Formula; Space group; System; measured; Theory; Remark; Result
cubic O2 Sr1; Pa-3; -; O2 Sr1 (I4/mmm): volume 13.76 Å³/atom (diffraction); PET-OMat-S (machine-learned potential); -; volume 16.4 Å³/atom
MoPd2; R-3m; -; -; hybrid DFT (HSE06); -; calculated band gap 0.00 eV
triclinic Br3 I1 Nb2 O2; P1; +1% [010] uniaxial strain; -; r2SCAN+D3(BJ); -; lowest optical phonon at the zone centre (negative if imaginary) 63.51 cm⁻¹
tetragonal Ca1 Ge1 Pt2 Si1; I4mm; -; -; DFT-PBEsol; -; "density of states within about 0.2 eV of the Fermi level 0.512 states/eV per atom; elastic constant C11 175.9 GPa; elastic constant C12 56.86 GPa; elastic constant C13 101.1 GPa; elastic constant C33 190.9 GPa; elastic constant C44 44.77 GPa"
orthorhombic Al1 Hf1 Si1; Fdd2; -; -; PET-OMAD-S (machine-learned potential); without LO-TO splitting; top optical phonon 325 cm-1
tetragonal Mo1 Sc2 W1; P4mm; -; -; PET-OMat-S (machine-learned potential); -; "elastic constant C44 47.15 GPa; Poisson's ratio (Hill average) 0.264; longitudinal speed of sound in a polycrystal 4.622 km/s; transverse speed of sound in a polycrystal 2.616 km/s; elastic Debye temperature 320.6 K"
tetragonal C3 Nb2 Ta1; P4/nmm; -; -; DFT (LDA); -; density of states within about 0.4 eV of the Fermi level 0.340 states/eV per atom
hexagonal O3 Pd1 Sr1; P63mc; -; -; SevenNet-0 (machine-learned potential); without LO-TO splitting; top optical phonon 629 cm-1
gamma-InSe; R3m; shear strain of +3.38% between the [1-100] and [11-20] directions; -; DFT (LDA); -; lowest optical phonon at the zone centre (negative if imaginary) 38.97 cm⁻¹
chalcopyrite ZnGeAs2; -; biaxially strained by +3.6% in the (110) plane, cell otherwise fixed; unstrained ZnGeAs2 (chalcopyrite, I-42d): band gap 1.15 eV (at Γ); mTASK; -; calculated band gap 0.55 eV
triclinic Br4 I2 In1 Na1 Sr2; P1; -; -; DFT (r2SCAN); -; "lattice constant a 7.781 Å; lattice constant b 8.083 Å; lattice constant c 8.275 Å; density 3.726 g/cm³; mean distance to the nearest neighbour 3.075 Å; shortest distance from Br to its first shell of neighbours 2.967 Å"
Mo4Ir3Rh; I4/mmm; -; -; hybrid DFT (HSE06); -; calculated band gap 0.00 eV